Within GW (G0W0@PBE), half-Heusler AuScSn (F-43m, cubic) (ε_[001] = +1.5%, uniaxial) (remark: doubtful: the gap is so narrow that the bands may be crossed or inverted) is found to have a calculated bandgap of 0.08 eV. A freestanding sheet of Bi2S3 was studied in r2SCAN meta-GGA, where its calculated bandgap equals 1.84 eV. GeBi2Sb2Se7 (P3m1) (+1% biaxial strain in the (0001) plane) was studied in GLLB-SC, where its calculated bandgap equals 0.47 eV. CdMoO6Si (P312, trigonal) (ε_[1-100] = +1.2%, uniaxial) was studied in HSE06@PBE, where its calculated bandgap equals 3.58 eV. Br4Ge3P4Zn3 (Imm2, orthorhombic) (with the lattice vectors of Zn3Ge3P4Cl4) was studied in DFT (PBE), where its calculated bandgap equals 0.00 eV. Within WC, a sheet of CoNiO4 (-2% uniaxial strain along a shortest lattice vector) is found to have a calculated bandgap of 0.00 eV. Within HSE06+D3(BJ), Al2AsInP2 (P3m1, trigonal) is found to have a calculated bandgap of 2.07 eV. Within revPBE, a freestanding sheet of ordered GaTe0.5Se0.5 is found to have a calculated bandgap of 1.35 eV. Within r2SCAN meta-GGA, Ga2In3N6Sc (Cm, monoclinic) is found to have a calculated bandgap of 1.21 eV. Within revPBE, InO3Sc (Pm-3m, cubic) is found to have a calculated bandgap of 0.00 eV. Within rSCAN, BNi6Si2 (P-62m, hexagonal) (+1% biaxial strain in (0001), no Poisson relaxation) is found to have a calculated bandgap of 0.00 eV. Within AM05, BaHfO2S (P4/mmm, tetragonal) is found to have a calculated bandgap of 2.03 eV. LuGaAl2O6 (R3) was studied in revPBE, where its calculated bandgap equals 3.93 eV. SnHfSiO6 (P2221) (P2221 order with 100% unlike pairs) was studied in RPBE, where its calculated bandgap equals 3.39 eV. A freestanding sheet of SSeW was studied in HSE06 hybrid DFT, where its calculated bandgap equals 2.17 eV. O6SnSr2Ti (P4/mmm, tetragonal) (at 4 gigapascals) was studied in rev-vdW-DF2, where its calculated bandgap equals 3.06 eV. AlGa2N3 (P63mc, hexagonal) (-2% (10-10) biaxial strain) was studied in HSE06@PBE, where its calculated bandgap equals 4.01 eV. Experimentally, AlGa2N3 (alloy, P63mc) has a band gap of 4.09 eV (film, photoluminescence peak). Within rSCAN, Hf2O8SiZr (Pmm2, orthorhombic) is found to have a calculated bandgap of 2.21 eV. O2Rb2Sn (P212121, orthorhombic) (-0.5% (001) biaxial strain) was studied in rVV10, where its calculated bandgap equals 2.08 eV. Within GW (G0W0@LDA), rock-salt BaS (Fm-3m) (+1.5% biaxial strain in the (001) plane) is found to have a calculated bandgap of 3.57 eV. In the lab, unstrained BaS (NaCl type, Fm-3m) shows a band gap of 3.81 eV (single crystal, 2 K, indirect, X conduction band to Gamma valence band). Within r2SCAN meta-GGA, Ba2NbO6Sb (Amm2, orthorhombic) is found to have a calculated bandgap of 0.00 eV. As2BiGa3 (I-4m2, tetragonal) (with the lattice vectors of Ga3As2Sb) was studied in DFT (PBE), where its calculated bandgap equals 0.00 eV. AlAs (-2% (001) biaxial strain) was studied in DFT (PBE), where its calculated bandgap equals 1.33 eV. Experiment gives unstrained AlAs (cubic, F-43m) a band gap of 2.16 eV (indirect). NiS4V2 (C2/m, monoclinic) was studied in r2SCAN+rVV10, where its calculated bandgap equals 0.00 eV. Within DFT (PBEsol), Pt5Ir3Si8 (Pm) (at 4.5 GPa) is found to have a calculated bandgap of 0.00 eV. NaLiCu2O2 (Immm) was studied in r2SCAN meta-GGA, where its calculated bandgap equals 1.71 eV. B2 AlRh (Pm-3m, cubic) (at 12 gigapascals) was studied in WC, where its calculated bandgap equals 0.00 eV. Al2AsGaP2 (Imm2, orthorhombic) (strained +4.5% in shear between [001] and [100]) was studied in PBE0@PBE, where its calculated bandgap equals 2.52 eV. Within HSE06@PBE, BaCaO8W2 (I-4, tetragonal) (-1.5% (001) biaxial strain) is found to have a calculated bandgap of 6.10 eV. NbO2 (R3m, rhombohedral) (at 8 gigapascals) was studied in optB88-vdW, where its calculated bandgap equals 0.00 eV. When NbO2 (I41/a) at ambient pressure is measured, the band gap is 0.88 eV. Within LDA (VWN), cubic PbZrO3 (Pm-3m) is found to have a calculated bandgap of 2.21 eV. Within HSE06 hybrid DFT, O4ScTa (P-4m2, tetragonal) is found to have a calculated bandgap of 4.08 eV.